First-principles data

[GGA-PBEsol] trigonal WMoN2 (space group P3m1), external pressure of 6 GPa: lattice constant a = 2.818 Å, lattice constant c = 11.36 Å, density = 13.09 g/cm³, mean distance to the nearest neighbour = 2.136 Å, shortest distance from W to its first shell of neighbours = 2.112 Å, longest distance from W to its first shell of neighbours = 2.215 Å
[GGA-PBEsol] monoclinic Au4Pb2P3Sb (space group Cm), uniaxially strained by +2% along [100]: lattice constant a = 11.84 Å, lattice constant b = 3.360 Å, lattice constant c = 11.54 Å, density = 10.26 g/cm³, mean distance to the nearest neighbour = 2.441 Å, shortest distance from Au to its first shell of neighbours = 2.296 Å
[GGA-PBE] orthorhombic InSb (space group Pmmn): lattice constant a = 5.581 Å, lattice constant b = 6.147 Å, lattice constant c = 3.294 Å, density = 6.952 g/cm³, mean distance to the nearest neighbour = 3.073 Å; vs expt.: InSb (zincblende, F-43m): density = 5.7751 g/cm³ (300 K)
[GGA-PBE] NdTaFe4 (space group P-3m1): lattice constant a = 4.986 Å, lattice constant c = 8.389 Å
[r2SCAN meta-GGA] orthorhombic InGa2AlSb4 (space group Pmm2), -1.6% biaxial strain parallel to (001): lattice constant a = 4.345 Å, lattice constant b = 4.349 Å, lattice constant c = 12.69 Å, density = 5.321 g/cm³, mean distance to the nearest neighbour = 2.673 Å, shortest distance from Ga to its first shell of neighbours = 2.651 Å
[GGA-PBE] Fe5Ni (space group P-3m1): lattice constant a = 2.530 Å, lattice constant c = 12.73 Å, density = 7.953 g/cm³, mean distance to the nearest neighbour = 2.525 Å
[GGA-PBEsol] orthorhombic AgAlO2: lattice constant a = 5.351 Å, lattice constant b = 6.894 Å, lattice constant c = 5.447 Å, density = 5.516 g/cm³, mean distance to the nearest neighbour = 1.898 Å, shortest distance from Ag to its first shell of neighbours = 2.297 Å; vs expt.: a = 5.431, b = 6.98, c = 5.375 Å (diffraction, on the paper's own axes)
[r2SCAN meta-GGA] antifluorite Mg2Sn, external pressure of 4 GPa: lattice constant a = 6.587 Å, density = 3.889 g/cm³, mean distance to the nearest neighbour = 2.852 Å, shortest distance from Sn to its first shell of neighbours = 2.852 Å, longest distance from Sn to its first shell of neighbours = 2.852 Å, change in volume = -7.085 %; vs expt.: Mg2Sn (Fm-3m) at ambient pressure: density = 3.6 g/cm³ (300 K); Mg2Sn (fluorite type, Fm-3m) at ambient pressure: a = 6.763 Å
[GGA-PBEsol] tetragonal Mn2Co3Au3 (space group P-4m2): lattice constant a = 3.801 Å, lattice constant c = 7.491 Å, density = 13.46 g/cm³, mean distance to the nearest neighbour = 2.597 Å
[GGA-PBEsol] monoclinic Si5Ge2Sn3 (space group Cm), +1% biaxial strain parallel to (001): lattice constant a = 21.62 Å, lattice constant b = 4.119 Å, lattice constant c = 5.712 Å, density = 4.348 g/cm³, mean distance to the nearest neighbour = 2.458 Å, shortest distance from Sn to its first shell of neighbours = 2.567 Å
[PBE+D3(BJ)] 1T-TaS2: lattice constant a = 3.327 Å, lattice constant c = 5.786 Å, density = 7.336 g/cm³, mean distance to the nearest neighbour = 2.466 Å; vs expt.: a = 3.35, c = 5.9 Å (1T), density = 7.16 g/cm³ (1s, x-ray)
[GGA-PBE] orthorhombic ZrTaSiSn (space group Pmmm), external pressure of 12 GPa: lattice constant a = 3.765 Å, lattice constant b = 4.714 Å, lattice constant c = 8.007 Å, density = 9.792 g/cm³, mean distance to the nearest neighbour = 2.737 Å, mean distance from the Sn site to its 12 nearest neighbours = 2.952 Å
[GGA-PBEsol] rock-salt ScSb (space group Fm-3m): lattice constant a = 5.809 Å, density = 5.650 g/cm³, mean distance to the nearest neighbour = 2.904 Å; vs expt.: a = 5.859 Å (NaCl type)
[GGA-PBE] CuBiS2 (space group Pnma), -3% uniaxial strain along [100]: lattice constant a = 6.105 Å, lattice constant b = 3.967 Å, lattice constant c = 14.67 Å, density = 6.294 g/cm³, mean distance to the nearest neighbour = 2.380 Å, shortest distance from Bi to its first shell of neighbours = 2.590 Å; vs expt.: CuBiS2 (Pnma): a = 6.141, b = 3.919, c = 14.524 Å (powder X-ray diffraction with Si standard, on the paper's own axes); unstrained CuBiS2 (emplectite, Pnma): density = 6.393 g/cm³ (calculated from cell, X-ray)
[r2SCAN meta-GGA] PdPb2 (space group I4/mcm), -1% biaxial strain in the (001) plane: lattice constant a = 6.875 Å, lattice constant c = 5.962 Å, density = 12.28 g/cm³, mean distance to the nearest neighbour = 2.972 Å, shortest distance from Pd to its first shell of neighbours = 2.972 Å, longest distance from Pd to its first shell of neighbours = 2.981 Å; vs expt.: unstrained PdPb2 (CuAl2 type, I4/mcm): a = 6.849, c = 5.833 Å (X-ray diffraction)
[DFT-LDA] Ni2Al (space group P-3m1): lattice constant a = 3.938 Å, lattice constant c = 4.859 Å, density = 7.348 g/cm³, mean distance to the nearest neighbour = 2.374 Å, shortest distance from Ni to its first shell of neighbours = 2.346 Å, longest distance from Ni to its first shell of neighbours = 2.915 Å